Computed values

Q: What does DFT-r2SCAN give for Cd substituting for Ge in Ge2N2O (space group Cm) (1 in 12)?
A: The net spin moment of the cell is 2 μB and the largest spin moment on one atom is 0.657 μB.

Task: estimate the DFT-PBEsol result for a neutral Ir vacancy defect (VIr) (site 1 of 2) in intermetallic Ti6Ir7Al16 (space group Fm-3m, #225) (29-atom cell).
Answer: density of states within about 0.4 eV of the Fermi level 0.481 states/eV per atom

Task: estimate the DFT (LDA) result for a Se atom occupying a C lattice site (SeC) in niobium aluminum carbide Nb3Al2C (space group P4132, #213) (1 in 4) (remark: doubtful: it includes the strain energy of another functional's geometry).
Answer: substitution energy 1.33 eV

Task: estimate the DFT-r2SCAN result for Ge2C(1 1 0) (space group I41/amd, #141) (3.7 Å film).
Answer: work function 4.89 eV

Task: estimate the DFT-HSE06 result for orthorhombic EuCrO3 (remark: not the ground state; doubtful: it includes the strain energy of another functional's geometry).
Answer: formation energy -2.69 eV/atom

Experimentally, CuInTe2 (I-42d) has a density of 6.1 g/cm³ (chalcopyrite) and a = 6.184, c = 12.371 Å (X-ray diffraction).
Q: What does DFT-HSE06 give for CuInTe2 (space group I-42d)?
A: The density is 5.889 g/cm³, the mean distance to the nearest neighbour is 2.661 Å, the lattice constant a is 6.246 Å, the lattice constant c is 12.54 Å and the mean distance from Te to its 4 nearest neighbours is 2.712 Å.

Task: estimate the rev-vdW-DF2 result for a neutral S vacancy defect (VS) (site 2 of 2) in a sheet of Pt3TeS4Se (36-atom cell).
Answer: calculated widest gap near the Fermi level 0.924 eV and calculated gap between filled and empty levels 0.924 eV

Q: What does DFT-HSE06 give for Zn substituting for Pt in L12 Pt3Ag (space group Pm-3m) (1 in 24)?
A: The density of states within about 0.4 eV of the Fermi level is 0.535 states/eV per atom.

Task: estimate the GAM result for a Pb atom occupying a Mg lattice site (PbMg) in intermetallic Ca2MgCu2 (space group P-3m1, #164) (1 in 6) (remark: doubtful: it relaxed to a cell whose proportions differ from the given one's by over 8%).
Answer: density of states within about 0.4 eV of the Fermi level 0.667 states/eV per atom

Q: What does r2SCAN+D3(BJ)-ATM give for a neutral P vacancy defect (VP) in InPO4 (space group I41/amd, #141) (36-atom cell, from the pure elements) (remark: doubtful: it includes the strain energy of another functional's geometry)?
A: The formation energy is 13.02 eV.

Task: estimate the DFT-PBEsol result for a P atom occupying a Te lattice site (PTe) in lanthanum iridium telluride La6IrTe2 (space group P31m, #157) (1 in 6).
Answer: density of states within about 0.4 eV of the Fermi level 1.002 states/eV per atom

Task: estimate the HISS result for the (010) surface of BaYCuSe3 (space group P21/m) (6.1 Å film).
Answer: electron affinity 2.95 eV